{"compound": "rhombohedral Be₂Pb₂AsP₃", "space_group": "No. 160", "method": "PET-OMAD-S (machine-learned potential)", "G_VRH [GPa]": 32.57, "Young's modulus (Voigt–Reuss–Hill average) [GPa]": 83.62, "elastic stiffness coefficient c11 [GPa]": 111.6, "elastic stiffness coefficient c12 [GPa]": 38.26, "elastic stiffness coefficient c13 [GPa]": 36.98, "elastic stiffness coefficient c33 [GPa]": 133.5}
{"compound": "Co3Pd2", "space_group": "I4/mmm", "method": "MACE-MPA-0 (machine-learned potential)", "remark": "without LO-TO splitting", "maximum zone-center phonon frequency (no LO-TO splitting) [cm-1]": 219}
{"compound": "Ge3SiO8", "space_group": "C2/m", "system": "neutral Ge vacancy (site 1 of 2), 48-atom cell", "method": "GGA-PBEsol", "remark": "doubtful: the moment doesn't fit the electron count, so bands are partly filled on this k-mesh", "net magnetic moment of the simulation cell (spin only) [μ_B]": 3.459, "maximum local spin moment [μ_B]": 0.400}
{"compound": "chalcopyrite zinc tin diphosphide(110) surface", "system": "8.0 Å thick film", "method": "GGA-PBEsol", "surface energy γ [J/m^2]": 0.80}
{"compound": "rhombohedral Ti₃NbCN₃", "space_group": "No. 160", "method": "GGA-PBE", "formation energy [eV per atom]": -1.41}
{"compound": "B1 magnesium monoxide", "method": "GGA-PBE", "mean atomic volume [Å³ per atom]": 9.6, "lab value": "volume 9.35 Å³/atom (300 K, diffraction)"}
{"compound": "rhombohedral Fe₂Co₄InAl", "space_group": "No. 166", "method": "GGA-PBEsol", "remark": "doubtful: the average over energy may be far from the value at the Fermi level itself, and can even change the other way", "DOS within ~0.4 eV of E_F [states/eV per atom]": 0.515, "spin polarization near E_F [%]": -13.91}
{"compound": "orthorhombic dilithium chromate", "space_group": "No. 63", "system": "vanadium at the Cr position, dopant: V, 25%", "method": "GGA-PBEsol", "computed widest gap in the density of states around E_F [eV]": 2.313, "computed E_LUMO − E_HOMO [eV]": 0.000}
{"compound": "rhombohedral Ca₂P(112̄0) surface", "space_group": "No. 166", "system": "14.6 Å thick film", "method": "GGA-PBE", "surface energy γ [J/m^2]": 0.64}
{"compound": "tetragonal cadmium selenogallate", "space_group": "No. 111", "method": "GGA-PBEsol", "remark": "doubtful", "average high-frequency dielectric constant": 7.907, "static refractive index n(0) averaged over directions": 2.812, "lab value": "CdGa2Se4 (I-4): electronic permittivity 6.2 (along c)"}
{"compound": "LiBiCl2Br2", "space_group": "Cmmm", "method": "PBEsol+D3(BJ)", "formation energy [eV per atom]": -1.34}
{"compound": "triclinic In₂Ga₃As₃Sb₂", "space_group": "No. 1", "system": "Ge_Sb center (next to 1 Ga and 3 In), 1 in every 6 substituted", "method": "HSE", "computed E_LUMO − E_HOMO [eV]": 0.000}